DFT results

1. BiSbTe3, sheet: GGA-PBE conduction-band effective mass 0.09 m_0
2. GaInSc2Se6 (No. 146): r²SCAN formation energy per atom -1.22 eV/atom
3. C4NbTa3 (No. 47): LDA (remark: doubtful: it includes the strain energy of another functional's geometry) formation energy per atom -0.67 eV/atom
4. NbO5Ta (No. 6), -1.2% (010) biaxial strain: GGA-PBE strain energy 7.208 meV per atom, mean in-plane normal stress in the tension-positive convention -6.680 GPa
5. Ti2MoPt (Fm-3m): GGA-PBEsol (remark: without LO-TO splitting) highest optical phonon frequency at Γ 268 cm^-1
6. In3PAs2 (Pmm2), -1% biaxial strain in the (001) plane: MACE-MPA-0 (machine-learned potential) strain energy 1.137 meV per atom, mean in-plane normal stress in the tension-positive convention -0.640 GPa
7. O4TiW (No. 119): GGA-PBEsol formation energy per atom -2.47 eV/atom
8. C4Ta3Ti (No. 156): GGA-PBE (remark: doubtful: it includes the strain energy of another functional's geometry) formation energy per atom -0.16 eV/atom
9. KLaZr2O6 (P4/mmm): r²SCAN formation energy per atom -3.54 eV/atom
10. Ca2NCl (R-3m), -2% uniaxial strain along [0001]: GGA-PBEsol strain energy 2.368 meV per atom, uniaxial tensile stress (negative in compression) -2.050 GPa
11. Hf2Ti3N5 (C2/m), +2% biaxial strain in the (001) plane: GGA-PBEsol strain energy 14.13 meV per atom, mean in-plane normal stress in the tension-positive convention 10.93 GPa
12. NbN (Fm-3m): GGA-PBE volume per atom 10.8 Å^3/atom; vs experimental value: volume 10.47 Å³/atom (diffraction)
13. GeO (germanous oxide), two-dimensional crystal: HSE theoretical E_gap 3.33 eV
14. MoSe7TeW3 (No. 156), under uniaxial strain of +3% in the [1-100] direction: rev-vdW-DF2 volume per atom 21.6 Å^3/atom
15. rock salt titanium(IV) carbide, at a pressure of 7.5 GPa: AM05 (remark: without LO-TO splitting) highest optical phonon frequency at Γ 571 cm^-1
16. InAlNSb (Cm), +1% biaxial strain in the (010) plane: GGA-PBEsol (remark: doubtful) strain energy 0.874 meV per atom
17. CdMn5S (No. 123): GGA-PBEsol density ρ 7.599 g cm⁻³, mean nearest-neighbour (NN) spacing 2.390 Å, lattice parameter a 3.752 Å, lattice parameter c 6.508 Å, average of the 8 shortest interatomic distances from the S site 2.285 Å
18. Fe5CdO8 (F-43m): WC magnetic moment per atom 1.00 μ_B/atom
19. B7N8Sb (No. 38): LDA (remark: doubtful) DOS within ~0.4 eV of E_F 0.169 states/eV per atom
20. Cd2GeO6Sn (No. 146): AM05 volume per atom 11.7 Å^3/atom
21. CoGePt (No. 216): PET-OMat-S (machine-learned potential) modulus of rigidity (Hill average) 45.12 GPa, Hill Young's modulus E_H 124.2 GPa, elastic constant C11 223.7 GPa, elastic constant C12 153.2 GPa, elastic constant C13 124.4 GPa, elastic constant C33 253.8 GPa
22. CoMnS (No. 216): WC magnetic moment per atom 1.33 μ_B/atom
23. rock salt scandium(III) nitride: revPBE volume per atom 11.6 Å^3/atom; vs experimental value: volume 10.94 Å³/atom (diffraction)
24. Z phase (CrNNb), -1.2% (001) biaxial strain: GGA-PBE volume per atom 11.0 Å^3/atom; vs experimental value: unstrained CrNNb (P4/nmm): volume 11.36 Å³/atom (diffraction)
25. Co3Ni4Cu3 (P3m1), -3% biaxial strain in the (0001) plane: EAM (force field) strain energy 25.08 meV per atom, mean in-plane normal stress in the tension-positive convention -12.79 GPa
26. Co6Fe6NiPt (No. 99), at a pressure of 8 GPa: GGA-PBE magnetic moment per atom 1.98 μ_B/atom
27. Cl2Cs4FH (No. 65): SevenNet-0 (machine-learned potential) lowest zone-center optical phonon frequency (negative if imaginary) -128.7 cm^-1
28. TiNb2N3 (I4/mmm): PET-OMat-S (machine-learned potential) (remark: without LO-TO splitting) highest optical phonon frequency at Γ 539 cm^-1
29. Hf2O5Se2Y2 (No. 139), at a pressure of 4 GPa: mBJ theoretical min. direct gap 2.913 eV
30. SnSiGe2 (R3m), -1.2% uniaxial strain along [0001]: GGA-PBEsol lattice parameter a 4.127 Å, lattice parameter c 40.06 Å, density ρ 4.924 g cm⁻³, mean nearest-neighbour (NN) spacing 2.468 Å, min. Sn–1NN distance 2.571 Å, distance from tin to the furthest atom in its first coordination sphere 2.631 Å
31. Pt (platinum): GFN1-xTB (tight binding) volume per atom 17.3 Å^3/atom; vs experimental value: volume 15.09 Å³/atom (diffraction)
32. AgAuPdSn (Pm): PET-OMat-S (machine-learned potential) volume per atom 18.4 Å^3/atom